At the r2SCAN level, Zr3NbC4 (space group Pm-3m) shows a bulk elastic modulus of 250 GPa.
At the r2SCAN level, spinel ZnFe2O4 shows a bulk elastic modulus of 183 GPa. As measured, ZnFe2O4 (Fd-3m) has a bulk modulus of 182.4 GPa (from ultrasonic elastic constants of Li et al.).
According to r2SCAN+rVV10, Sn4SbTe3 (space group I4/mmm) has a bulk elastic modulus of 49 GPa.
At the r2SCAN level, CaRhIn (space group Pnma) shows a bulk elastic modulus of 78 GPa.
According to r2SCAN, A15 Nb3Te has a bulk elastic modulus of 177 GPa.
At the r2SCAN level, MgTi3 (space group P63/mmc) shows a bulk elastic modulus of 76 GPa.
According to r2SCAN+D4, GeSiSe3 (space group C2/m) has a bulk elastic modulus of 24 GPa.
According to r2SCAN+U, Fe2SiO4 (space group Pnma) has a bulk elastic modulus of 138 GPa. As measured, it has a bulk modulus of 136.7 GPa (300 K, isothermal, isotropic average).
According to r2SCAN, perovskite CaRhO3 (space group Pnma) has a bulk elastic modulus of 185 GPa.
At the r2SCAN level, D019 Mn3Ga (space group P63/mmc) shows a bulk elastic modulus of 85 GPa.
According to r2SCAN, RhAuBi2 (space group P-3m1) has a bulk elastic modulus of 96 GPa.
At the r2SCAN+U level, AgPS (space group Pnma) shows a bulk elastic modulus of 61 GPa.
According to r2SCAN+rVV10, GaSiAs (space group Imm2) has a bulk elastic modulus of 80 GPa.
According to r2SCAN+rVV10, Ti2TaCo (space group P4/mmm) has a bulk elastic modulus of 161 GPa.
At the r2SCAN level, Pt4Ag7 (space group Cm) shows a bulk elastic modulus of 150 GPa.
According to r2SCAN, ZnInCl3 (space group P1) has a bulk elastic modulus of 9 GPa.
At the r2SCAN level, Ag2BeSiTe4 (space group I-42m) shows a bulk elastic modulus of 49 GPa.
At the r2SCAN level, RbNb4HO5 (space group P4/mmm) shows a bulk elastic modulus of 148 GPa.
At the r2SCAN+rVV10 level, BaSn2S3 (space group P21/m) shows a bulk elastic modulus of 35 GPa.
At the r2SCAN level, LaZnGa (space group C2/m) shows a bulk elastic modulus of 58 GPa.
According to r2SCAN, TiZnGa2 (space group P4/mmm) has a bulk elastic modulus of 117 GPa.
According to r2SCAN, GdRuSn (space group P-62m) has a bulk elastic modulus of 113 GPa.
At the r2SCAN level, LaAu4Sn12 (space group Im-3) shows a bulk elastic modulus of 73 GPa.
At the r2SCAN level, Bi7O5F11 (space group C2) shows a bulk elastic modulus of 65 GPa.